First-principles data

With PBEsol, we obtain for the (110) surface of GaSn2Sb (I-42d) (11.2 Å film) a DOS within ~0.2 eV of EF of 0.172 states/eV per atom. With r2SCAN, we obtain for the (010) Zr4HfCN4 surface (Imm2) (4.6 Å thick film) (remark: doubtful) a DOS within ~0.2 eV of EF of 0.421 states/eV per atom. With HISS, we obtain for Cu2ScSi (Cmcm) a DOS within ~0.2 eV of EF of 0.272 states/eV per atom. Calculations on a sheet of Ta2W2MoS10 (Cm) (2 layers) with rVV10 yield a DOS within ~0.2 eV of EF of 0.276 states/eV per atom. Calculations on the (110) ZnRh2Ge surface (P4/mmm) (4.2 Å thick film) with HSE06 yield a DOS within ~0.2 eV of EF of 0.473 states/eV per atom. With PBEsol, we obtain for AgAu2 (I4/mmm) a DOS within ~0.2 eV of EF of 0.308 states/eV per atom and a ⟨vF⟩ of 10.87 10⁵ m/s. Calculations on a (001) surface slab of Ga5Au2 (roughly 10 angstroms thick, using the ordered phase's crystallographic axes, outermost gold atoms replaced by copper) with HISS (remark: doubtful) yield a DOS within ~0.2 eV of EF of 0.218 states/eV per atom. Calculations on the (0001) D019 SnTi3 surface (P63/mmc) (9.4 Å thick film) with LDA yield a DOS within ~0.2 eV of EF of 1.466 states/eV per atom. With PBEsol, we obtain for Pd4IrMg5 (P4/mmm) a DOS within ~0.2 eV of EF of 0.304 states/eV per atom. With PBEsol, we obtain for a (101) film of Mg5Y (about 13 Å thick ({301} on the underlying tetragonal axes), with Ag for the outermost Mg) a DOS within ~0.2 eV of EF of 0.700 states/eV per atom. Calculations on the (100) Cu3Rh surface (I4/mmm) (5.5 Å thick film) with r2SCAN yield a DOS within ~0.2 eV of EF of 1.023 states/eV per atom. With r2SCAN, we obtain for the (100) GdFeO3-type lanthanum titanium trioxide surface (5.6 Å thick film) a DOS within ~0.2 eV of EF of 0.496 states/eV per atom. Calculations on the (001) Cu2Au3 surface (C2/m) (8.9 Å thick film) with BEEF-vdW (remark: doubtful: the k-mesh, or the interpolation on it, may be too coarse) yield a DOS within ~0.2 eV of EF of 0.262 states/eV per atom. Calculations on the (11-20) surface of Y2Ni2Te (P-6m2) (6.0 Å film) with r2SCAN+rVV10 yield a DOS within ~0.2 eV of EF of 0.612 states/eV per atom. Calculations on the (010) face of Hf2N (dihafnium nitride) (Pnnm) (13.6 Å thick film) with HSE06 yield a DOS within ~0.2 eV of EF of 0.440 states/eV per atom. Calculations on W8Nb (I4/mmm) with HSE12 yield a DOS within ~0.2 eV of EF of 0.289 states/eV per atom. With vdW-DF-cx, we obtain for a sheet of Ti2Sn3S6Se4 (C2/m) (1 layer) a DOS within ~0.2 eV of EF of 0.172 states/eV per atom. With HSE06, we obtain for the (110) Pt3Ru surface (P4/mmm) (7.7 Å thick film) (remark: doubtful) a DOS within ~0.2 eV of EF of 0.957 states/eV per atom. Calculations on the (11-20) VCaGe3 surface (P63/mmc) (12.3 Å thick film) with r2SCAN (remark: doubtful: the cells may be in different spin or electronic states, so their differences needn't come from the stated change) yield a DOS within ~0.2 eV of EF of 0.446 states/eV per atom. With LDA, we obtain for BiCdSb (P3m1) a DOS within ~0.2 eV of EF of 0.450 states/eV per atom. Calculations on the (10-10) Sn2Al3RhY3 surface (P-62m) (18.6 Å thick film) with vdW-DF3-opt2 yield a DOS within ~0.2 eV of EF of 0.401 states/eV per atom. With TM, we obtain for the (110) Cu2ScMg surface (Fm-3m) (4.5 Å thick film) a DOS within ~0.2 eV of EF of 1.052 states/eV per atom. Calculations on the (11-20) Cu5Co2 surface (R-3m) (6.2 Å thick film) with optPBE-vdW yield a DOS within ~0.2 eV of EF of 0.630 states/eV per atom, a spin polarization near the Fermi level of -46.82 % and a highest spin magnetic moment among all atomic sites of 1.797 μ_B. With PBEsol, we obtain for GaZnAu4Sc2 (R-3m) a DOS within ~0.2 eV of EF of 0.462 states/eV per atom, a Voigt–Reuss–Hill shear modulus of 17.75 GPa, a polycrystalline Young's modulus (Hill) of 50.85 GPa, a c11 of 161.1 GPa, a c12 of 114.0 GPa and a c13 of 102.7 GPa. As measured, MnSrSb2 (orthorhombic Pnma) has an ordered moment of 3.8 μB (for Mn, neutron diffraction). Calculations on MnSrSb2 (P4/nmm) with LDA (remark: not the ground state) yield a DOS within ~0.2 eV of EF of 0.724 states/eV per atom, a spin polarization near the Fermi level of -9.57 % and a highest spin magnetic moment among all atomic sites of 3.211 μ_B. Experiment gives Ni3Mn (phase not stated) an ordered moment of 3.2 μB (for Mn, ordered alloy, approximate, neutron diffraction and magnetization). With GAM, we obtain for Ni3Mn (I4/mmm) a DOS within ~0.2 eV of EF of 0.874 states/eV per atom, a spin polarization near the Fermi level of -58.80 % and a highest spin magnetic moment among all atomic sites of 3.525 μ_B. Calculations on the (110) Ni5Pt2Mn3 surface (Pmmm) (4.2 Å thick film) with HSE03 yield a DOS within ~0.2 eV of EF of 0.283 states/eV per atom, a spin polarization near the Fermi level of -15.80 % and a highest spin magnetic moment among all atomic sites of 4.217 μ_B. Calculations on the (11-20) AgAu2Nb surface (R3m) (4.4 Å thick film) with r2SCAN yield a DOS within ~0.2 eV of EF of 0.606 states/eV per atom. With r2SCAN+rVV10, we obtain for the (100) NiNbGe surface (Pnma) (6.2 Å thick film) a DOS within ~0.2 eV of EF of 1.062 states/eV per atom. With PBEsol+SOC, we obtain for the (001) face of PuSb (plutonium antimonide) (Fm-3m) (12.3 Å thick film) a DOS within ~0.2 eV of EF of 3.644 states/eV per atom, a highest spin magnetic moment among all atomic sites of 4.702 μ_B and a maximum on-site orbital magnetic moment (absolute value) of 3.040 μ_B. With PBEsol, we obtain for the (11-20) surface of V2CSn MAX phase (P63/mmc) (4.6 Å film) a DOS within ~0.2 eV of EF of 1.065 states/eV per atom. Calculations on a (010) surface slab of Pd2YbSi (around 10 angstroms thick, outermost palladium swapped out for gold) with r2SCAN (remark: doubtful: the average over energy may be far from the value at the Fermi level itself, and can even change the other way) yield a DOS within ~0.2 eV of EF of 2.314 states/eV per atom.